First-principles data

compound; space group; case; expt.; method; remark; cell volume per atom [Å³/atom]
TaWMoRu; F-43m; -; -; MACE-MPA-0 (machine-learned potential); -; 15.9
simple cubic tin; -; -; Sn (I41/amd): volume = 27.06 Å³/atom (298 K, diffraction); PBEsol; -; 28.0
cubic hafnium dioxide; Fm-3m, #225; at 4 GPa; HfO2 (Fm-3m) at ambient pressure: volume = 11.15 Å³/atom (diffraction); MS2; -; 10.6
SbRuO3; P4mm, #99; -; -; PET-OMat-S (machine-learned potential); -; 12.8
K2TaNbO6; Pm; -; -; r2SCAN+D3(BJ)-ATM; -; 12.8
HfTi2Si3; Cmmm; at 12 GPa; -; PET-OMat-S (machine-learned potential); -; 14.4
YSc2InN4; I-4m2, #119; -; -; PET-OMat-S (machine-learned potential); -; 12.8
Ga2AsSb; Pmm2, #25; +1.2% biaxial strain in the (100) plane; -; MACE-MPA-0 (machine-learned potential); -; 27.1
Zn4S3Se; P3m1, #156; +1% uniaxial strain along [11-20]; -; Stillinger-Weber (force field); -; 20.7
FeSi-type ruthenium monosilicide; P2_13, #198; at 4.5 GPa; -; PBE; -; 13.0
HfMoN2; Imm2, #44; -1.5% uniaxial strain along [100]; -; PET-OMat-S (machine-learned potential); -; 11.0
Mn3Sn; I4/mmm, #139; +2.4% biaxial strain in the (001) plane; unstrained Mn3Sn (P63/mmc): volume = 15.77 Å³/atom (diffraction); CHGNet 0.3.0 (machine-learned potential); doubtful: it relaxed to a cell whose proportions differ from the given one's by over 8%; 15.8
Sr2ZrRuO6; I4/m, #87; +2.4% uniaxial strain along [100]; -; SevenNet-0 (machine-learned potential); -; 13.6
Hf2ZrNbO8; Pmm2, #25; -; -; PET-OMat-S (machine-learned potential); -; 11.2
In3AlN4; Cm; +0.75% biaxial strain in the (001) plane; -; GFN1-xTB (tight binding); -; 16.2
Mo6C5; C2/m, #12; -; -; PBE; -; 11.4